Computed values

Q: What does revPBE give for Ta3AlC (Pm-3m) (remark: without LO-TO splitting)?
A: The highest zone-center phonon frequency is 691 cm⁻¹.

Q: What does rVV10 give for AlGa (P4/mmm) (at a pressure of 4 GPa) (remark: without LO-TO splitting)?
A: The highest zone-center phonon frequency is 254 cm⁻¹.

Q: What does PET-OMat-S (machine-learned potential) give for HfWNbC3 (P3m1) (remark: without LO-TO splitting)?
A: The highest zone-center phonon frequency is 625 cm⁻¹.

Q: What does DFT-PBEsol give for CsAu3Se2 (P-3m1) (remark: without LO-TO splitting)?
A: The highest zone-center phonon frequency is 245 cm⁻¹.

Task: estimate the DFT-PBEsol result for Cu3In2GaO6 (P-3m1) (remark: without LO-TO splitting).
Answer: highest zone-center phonon frequency 718 cm⁻¹

Q: What does PET-OMAD-S (machine-learned potential) give for MoN (P6_3/mmc) (under biaxial strain of -1.6% in the (0001) plane) (remark: without LO-TO splitting)?
A: The highest zone-center phonon frequency is 631 cm⁻¹.

Q: What does PET-OMat-S (machine-learned potential) give for MnO (P4_2/mmc) (remark: not the ground state; without LO-TO splitting)?
A: The highest zone-center phonon frequency is 550 cm⁻¹.
Measurements on MnO (rhombohedrally distorted rock salt, type-II antiferromagnetic, Fm-3m) find a highest zone-centre phonon of 293.6 cm⁻¹ (single crystal, 4.3 K, inelastic neutron scattering).

Q: What does DFT-r2SCAN give for MgZnO2 (R-3m) (uniaxially strained by +3% along [11-20], zero transverse strain) (remark: without LO-TO splitting)?
A: The highest zone-center phonon frequency is 614 cm⁻¹.

Task: estimate the PET-MAD-S 1.6 (machine-learned potential) result for Ag5CuGe2 (Pm) (remark: without LO-TO splitting).
Answer: highest zone-center phonon frequency 171 cm⁻¹

Q: What does DFT-PBE give for CaCdZnS3 (P3m1) (remark: without LO-TO splitting)?
A: The highest zone-center phonon frequency is 328 cm⁻¹.

Q: What does PET-OMat-S (machine-learned potential) give for Cu2OS (R-3m) (remark: without LO-TO splitting)?
A: The highest zone-center phonon frequency is 312 cm⁻¹.

Task: estimate the PET-OMAD-S (machine-learned potential) result for In4GaBSb6 (Cm) (remark: without LO-TO splitting).
Answer: highest zone-center phonon frequency 477 cm⁻¹

Q: What does SevenNet-l3i5 (machine-learned potential) give for BaZrPb2Se7 (Imma) (remark: without LO-TO splitting)?
A: The highest zone-center phonon frequency is 187 cm⁻¹.

Task: estimate the DFT-PBE result for Ga4PN3 (P-43m) (at a pressure of 15 GPa) (remark: without LO-TO splitting).
Answer: highest zone-center phonon frequency 605 cm⁻¹

Q: What does MACE-MPA-0 (machine-learned potential) give for KLiMoO4 (Cm) (remark: without LO-TO splitting)?
A: The highest zone-center phonon frequency is 881 cm⁻¹.

Task: estimate the PET-MAD-S 1.6 (machine-learned potential) result for CaGaScN2 (R3m) (remark: without LO-TO splitting).
Answer: highest zone-center phonon frequency 605 cm⁻¹

Q: What does MACE-MPA-0+D3(BJ) (machine-learned potential) give for AgCuCl2 (P3m1) (under biaxial strain of +3.6% in the (0001) plane) (remark: without LO-TO splitting)?
A: The highest zone-center phonon frequency is 247 cm⁻¹.

Q: What does DFT-PBE give for tetragonal PbTiO3 (P4mm) (uniaxial strain ∥ [100]: +3%) (remark: without LO-TO splitting)?
A: The highest zone-center phonon frequency is 754 cm⁻¹.
As measured, unstrained PbTiO3 (tetragonal, P4mm) has a highest zone-centre phonon of 794 cm⁻¹ (single crystal, A1(LO3) mode, Raman).

Task: estimate the SevenNet-0 (machine-learned potential) result for FePt (Pm-3m) (remark: not the ground state; without LO-TO splitting).
Answer: highest zone-center phonon frequency 163 cm⁻¹

Task: estimate the DFT-PBEsol result for a two-dimensional (2D) nanosheet of GaSb (remark: without LO-TO splitting).
Answer: highest zone-center phonon frequency 191 cm⁻¹

Q: What does PET-OMat-S (machine-learned potential) give for a sheet of GeSe (remark: doubtful: it relaxed to a cell whose proportions differ from the given one's by over 8%; without LO-TO splitting)?
A: The highest zone-center phonon frequency is 232 cm⁻¹.

Q: What does DFT-r2SCAN give for CdHgZnS3 (P3m1) (remark: without LO-TO splitting)?
A: The highest zone-center phonon frequency is 326 cm⁻¹.

Task: estimate the PET-OMat-S (machine-learned potential) result for RuCoNiAl (F-43m) (remark: without LO-TO splitting).
Answer: highest zone-center phonon frequency 330 cm⁻¹

Task: estimate the PET-MAD-S 1.6 (machine-learned potential) result for B1 RbF (under biaxial strain of -3% in the (110) plane) (remark: without LO-TO splitting).
Answer: highest zone-center phonon frequency 207 cm⁻¹
Experimentally, unstrained RbF (Fm-3m) has a highest zone-centre phonon of 156 cm⁻¹ (far-infrared reflection).